DFT results

1. CsZnBP2O8 in P-1: LDA volume 14 Å³/atom [experiment: volume 14.38 Å³/atom (diffraction)]
2. GaAl2B3N6 in Cm: PBE+D3 calculated largest gap near EF 1.512 eV, calculated occupied-unoccupied gap 1.512 eV
3. BaTaSbO6 in P312: PBE directionally averaged hole effective mass (harmonic mean) 1.893 m₀
4. Hg2PBr in R3m: PBEsol density of states N(E) averaged over approximately EF ± 0.4 eV 0.091 states/eV per atom
5. Ag4Te3 (10-11) in R-3m, 3.6 Å film: PBEsol (remark: doubtful) density of states N(E) averaged over approximately EF ± 0.2 eV 0.717 states/eV per atom
6. cubic tantalum monocarbide (110), 9.5 Å film: PBE surface formation energy 3.2 J/m² [experiment: TaC (phase not stated): mean surface energy 1.29 J/m² (1373 K)]
7. zinc blende silicon carbide (110), 10.8 Å film, hydrogen-capped: r2SCAN valence band maximum below the vacuum level 5.3 eV
8. Cs3Rb3Cl3I2Br in Cmm2: PBEsol (remark: doubtful) directionally averaged hole effective mass (harmonic mean) 1.177 m₀
9. AlInGa2Sb4 in Pm, Te_{Sb} defect (next to 2 Al, 1 Ga and 1 In), 12.5% Te: r2SCAN+D3(BJ) calculated occupied-unoccupied gap 0.000 eV
10. Ta8C5 in R-3m, neutral V_{Ta} defect (4-fold site), 26-atom cell, Ta-rich: PBE energy of formation 4.2 eV
11. HfSSe in P2/m: PBE0@PBE calculated energy band gap 1.9 eV
12. Ti2N2O in Cmc21: PBE unit-cell edge length a 10.09 Å, lattice constant b 6.051 Å, c lattice constant 5.463 Å, crystallographic density Dx 2.784 g/cm^3, ⟨dNN⟩ 1.857 Å, smallest interatomic separation 1.824 Å
13. orthorhombic PtSi in Pnma, (010) surface, 3.6 Å film: LDA (remark: doubtful) density of states N(E) averaged over approximately EF ± 0.4 eV 0.560 states/eV per atom
14. AlIn2GaAs4 in P-42m: PBE+D3 ΔHf -0.3 eV atom⁻¹
15. PtNiSi2 in Pmc21: PBE ΔHf -0.6 eV atom⁻¹
16. alpha-germanium monosulfide, Ag_{Ge} defect, 6.25% Ag: rev-vdW-DF2 unit-cell edge length a 10.52 Å, lattice constant b 3.673 Å, c lattice constant 4.312 Å, mean distance between the dopant and its 3 nearest neighbours 2.528 Å, relative change in volume per atom 0.037 %
17. Sc2Ge2Te5 in P-3m1, Br_{Te} defect (next to 6 Ge), 1 in 20: PET-OMat-S (machine-learned potential) (remark: doubtful: it includes the strain energy of another functional's geometry) substitution energy 0.1 eV
18. anti-K2NiF4-type Ca4As2O (100), 9.0 Å film: PBEsol calculated energy band gap 0.8 eV
19. SrAl4, (100)-oriented film, about 11 Å thick, with Sn for the outermost Al: PBEsol workfunction 3.9 eV
20. Ag4WO4 (001) in I4/mmm, 9.7 Å film: LDA electron affinity χ 4.3 eV
21. LiAg3 in I4/mmm: PET-OMAD-S (machine-learned potential) volume 16 Å³/atom
22. HfTiZr2Si4O16 in C2, neutral V_{O} defect (site 3 of 8), 24-atom cell, from the pure elements: MACE-MPA-0 (machine-learned potential) energy of formation 5.7 eV
23. Nb2Se3SBr4 in Cm: PBE+D3(BJ) calculated energy band gap 0.8 eV
24. zinc blende aluminium phosphide: PBEsol maximum phonon frequency at Γ (simulation cell) 433.9 cm-1
25. boron thiophosphate (BPS4) in I-4, Hg_{B} defect, 1 in 5: PBEsol calculated largest gap near EF 2.065 eV, calculated occupied-unoccupied gap 0.000 eV [experiment: undoped BPS4 (alloy, Ibam): band gap 3.3 eV (UV-vis-NIR spectroscopy)]
26. V2Cl (001) in C222, 17.2 Å film: LDA workfunction 4.9 eV
27. Pb6SeS2Te3 in Cm: r2SCAN average nearest-neighbor distance around Se (CN = 6) 3.087 Å, average nearest-neighbor distance around S (CN = 6) 3.078 Å
28. PdNiSi in P31m, Cu_{Si} defect (next to 3 Ni and 6 Pd), 1 in 9: r2SCAN density of states N(E) averaged over approximately EF ± 0.4 eV 0.365 states/eV per atom
29. Sn2GeSi in P3m1, neutral V_{Ge} defect (next to 4 Si), 32-atom cell: TPSS density of states N(E) averaged over approximately EF ± 0.4 eV 0.216 states/eV per atom
30. IrPtGeSi (100) in Pmn21, 7.2 Å film: PBEsol ⟨dNN⟩ 2.374 Å, film thickness (nucleus to nucleus) 5.832 Å, smallest interatomic separation 2.285 Å
31. SnSiGe2O8 in P2: PBE+D3 ΔHf -1.8 eV atom⁻¹
32. Sc5InN6 in C2/m: PBE average nearest-neighbor distance around Sc (CN = 6) 2.265 Å